Calculations on diamond cubic silicon with DFT (PBEsol) yield an incompressibility of 94 GPa. In experiments on it, the bulk modulus is 99 GPa (experimental reference value). With PBE+D3(BJ), we obtain for trigonal SnPtSe4 (space group P-3m1) an average DOS within approximately ±0.2 eV of the Fermi level of 0.167 states/eV per atom. With r2SCAN+rVV10, we obtain for orthorhombic chromium trioxide (space group Ama2) (-3.6% equibiaxial strain in (001), other strain components zero) a computed electronic band gap of 2.11 eV. In experiments on unstrained CrO3 (Ama2), the optical gap is 2.0 eV (crystalline). With r2SCAN+rVV10, we obtain for trigonal titanium disulfide (space group P-3m1) a V/N of 19.2 A^3/atom. As measured, it has a volume of 19.14 Å³/atom (diffraction). With DFT (PBE), we obtain for hexagonal molybdenum phosphide (space group P63/mmc) (pressure: 10 GPa) a density of 7.574 g/cc, a ⟨d_NN⟩ of 2.430 Å and a mean distance between the phosphorus site and the 6 closest atoms of 2.430 Å. Measurements on MoP (P-6m2) at ambient pressure find a density of 7.34 g/cm³. Calculations on tetragonal TaSe4 (space group P4/mcc) with PET-OMat-S (machine-learned potential) yield a single-crystal elastic constant C44 of 26.63 GPa, a Hill-averaged Poisson ratio of 0.240, a longitudinal sound speed in the polycrystalline material of 3.504 km/s, a polycrystalline shear wave velocity of 2.049 km/s and a Debye temperature (elastic) of 238.4 K. With MACE-MPA-0 (machine-learned potential), we obtain for hexagonal Ta6AlSiC4 (space group P-6m2) a shear modulus (VRH average) of 142.9 GPa, a Hill Young's modulus E_H of 363.3 GPa, a single-crystal elastic constant C11 of 448.4 GPa, a single-crystal elastic constant C12 of 164.2 GPa, a single-crystal elastic constant C13 of 192.8 GPa and a single-crystal elastic constant C33 of 385.3 GPa. With DFT (PBE), we obtain for wurtzite gallium phosphide (space group P63mc) (+3% isotropic strain within the (0001) plane) a strain along the (0001) plane normal of -0.946 %. Calculations on trigonal Zn3SSeTe (space group P3m1) (-3% isotropic strain within the (11-20) plane) with SevenNet-l3i5 (machine-learned potential) yield an E_strain of 11.01 meV atom⁻¹ and an avg. in-plane stress (+ = tension) of -2.377 GPa. Calculations on trigonal Mg3Cd3S5Se (space group P3m1) with DFT (PBEsol) yield a computed electronic band gap of 1.18 eV. With DFT (PBE), we obtain for tetragonal WReO6 (space group P4/mmm) (pressure: 6 GPa) a V/N of 13.5 A^3/atom. Calculations on wurtzite silicon carbide (from an initial WZ structure) with DFT (PBE) yield a computed min. direct gap of 3.961 eV. Measurements on SiC (cubic, F-43m) find a smallest direct gap of 6.0 eV (300 K). With DFT (r2SCAN), we obtain for cubic PbGe (space group F-43m) (fixed SnGe cell) a computed electronic band gap of 0.00 eV. With EAM (force field), we obtain for tetragonal Fe2Pt3Ni3 (space group P-4m2) (-3% equibiaxial strain in (001), other strain components zero) an E_strain of 30.08 meV atom⁻¹ and an avg. in-plane stress (+ = tension) of -14.12 GPa. With EAM (force field), we obtain for orthorhombic Ti3MoAl8 (space group Imm2) (-1.5% isotropic strain within the (001) plane) a V/N of 16.9 A^3/atom. Calculations on B4Sb3P (space group P-43m) with DFT (r2SCAN) yield a density of 5.589 g/cc, a ⟨d_NN⟩ of 2.117 Å, an a of 5.073 Å and a mean distance between the boron site and the 4 closest atoms of 2.201 Å.